Simulation summary

1. AgScSe2 [R-3m]: HSE06 atomic volume 22 Å3/atom
2. ordered AlAs0.8Sb0.2 [I-4m2]: PET-MAD-S 1.6 (machine-learned potential) (remark: without LO-TO splitting) highest Γ-point phonon frequency 386 cm-1
3. ordered Ge0.625Si0.375 [Pm], +2.4% biaxial strain in the (001) plane: r2SCAN d_max from Si to its first coordination shell 2.468 Å, lattice strain Δd/d0 of the (001) planes -0.865 %
4. chalcopyrite BeSiP2: PBEsol calculated minimum direct band gap 1.018 eV
5. CsPdBr3 [C2/m], +3% biaxial strain in the (100) plane: PBEsol+DMFT calculated bandgap energy 1.4 eV
6. dicalcium silicate (Ca2SiO4) [P21/m]: r2SCAN heat of formation -3.3 eV/atom; vs measured: Ca2SiO4 (β, P21/c): formation enthalpy -551.5 kcal/mol (298 K)
7. Al6N2P2SbAs [P1]: HSE06 (remark: doubtful: it includes the strain energy of another functional's geometry) mixing energy relative to Al3NPSb and Al3NPAs in the Cm structure 9.632 meV atom⁻¹
8. LaAgIn5 [P4/mmm]: r2SCAN lattice parameter along the a axis 4.882 Å, unit-cell parameter c 7.594 Å, calculated density 7.532 g/cm3, nearest-neighbor distance averaged over all atoms 3.011 Å
9. Ge3Si11 [R3m]: PBEsol incompressibility 89 GPa
10. BaSiO3 [R-3m], -4.5% uniaxial strain along [1-100]: PBEsol low-frequency dielectric constant 18; vs measured: unstrained BaSiO3 (P212121): static permittivity 11.1 (polycrystal, 92.4% dense, Hakki-Coleman resonator)
11. BaPbHf2O6 [Imm2]: SG4 electron band mass 0.40 m0
12. ZrVSi [P4/nmm]: MACE-MPA-0 (machine-learned potential) heat of formation -0.8 eV/atom
13. Nb2WSi6 [C222], on the lattice of V2WSi6: r2SCAN N(E) within ~0.2 eV of EF 0.294 states/eV per atom
14. CdHg2ZnTe4 [P-4m2]: PBEsol c44 21.73 GPa, ν (Hill average) 0.340, polycrystalline P-wave velocity 3.042 km s⁻¹, S-wave velocity of the polycrystalline material 1.497 km s⁻¹, ΘD (elastic) 156.5 K
15. In2HfN2 [R-3m]: HSE06+D3(BJ) Voigt–Reuss–Hill shear modulus 29.21 GPa, modulus of elasticity (Hill average) 76.19 GPa, c11 204.1 GPa, c12 101.3 GPa, c13 11.69 GPa, c33 63.42 GPa
16. CdIr3 [Imm2]: r2SCAN lattice parameter along the a axis 2.771 Å, lattice parameter b 9.022 Å, unit-cell parameter c 4.856 Å, calculated density 18.85 g/cm3, nearest-neighbor distance averaged over all atoms 2.719 Å, average distance d_avg from Cd to the 12 nearest atoms 2.789 Å
17. 3R-molybdenum disulfide: PBEsol+DMFT largest paramagnetic-state d-shell local moment at long times 0.028 μ_B, largest instantaneous d-shell moment m_inst 1.724 μ_B
18. MgY2Te4 [R-3m]: PET-MAD-S 1.6+D3(BJ) (machine-learned potential) heat of formation -1.5 eV/atom
19. AuAsSe [Cm]: r2SCAN+D3(BJ) N(E) within ~0.2 eV of EF 0.294 states/eV per atom
20. InBN2 [P-4m2]: r2SCAN+SOC calculated minimum direct band gap 1.122 eV
21. VNbSiGe [Pmm2]: PBEsol resistivity ρ at 300 K 20 uOhm cm
22. Zn3Al [P-6m2]: HSE06 frequency of the lowest Γ-point optical mode (negative values denote imaginary frequencies) 41.08 cm-1
23. AlInGa2P3As [Cm]: HSE06 average distance d_avg from In to the 4 nearest atoms 2.551 Å, average distance d_avg from Al to the 4 nearest atoms 2.387 Å
24. L10 VPt, -1% uniaxial strain along [001]: MEAM (force field) frequency of the lowest Γ-point optical mode (negative values denote imaginary frequencies) 284.5 cm-1